Task: estimate the r2SCAN result for orthorhombic CoGe in Pnma.
Answer: computed band gap 0.2 eV
As measured, CoGe (P213) has a band gap of 0 eV (metallic, no gap).

Task: estimate the r2SCAN result for SrMg5Si2 in Immm.
Answer: principal EFG component Vzz at the Sr site 3.77 ×10²¹ V/m², strontium electric field gradient (EFG) asymmetry parameter 0.12, magnitude of the Sr quadrupole coupling constant 27.8 MHz, highest ν_NQR(Sr) 4.63 MHz, principal EFG component Vzz at the Si site -0.90 ×10²¹ V/m² and silicon electric field gradient (EFG) asymmetry parameter 0.16

Q: What does r²SCAN+rVV10 give for trigonal TlCsAsH in P3m1?
A: The occupation n_5p per Cs atom is 5.9, the normalized first moment of the occupied Cs 5p projected density of states about the VBM is -9.03 eV, the occupation n_6s per Tl atom is 1.7, the normalized first moment of the occupied Tl 6s projected density of states about the VBM is -5.18 eV, the occupation n_6p per Tl atom is 1.6 and the occupation n_4s per As atom is 1.6.

Task: estimate the r2SCAN result for tetragonal SnPt4Sr2Si3 in P-4m2.
Answer: nearest-neighbour bond length d(Pt–Si) 2.43 Å, nearest-neighbour bond length d(Pt–Sn) 2.62 Å and nearest-neighbour bond length d(Sr–Pt) 3.30 Å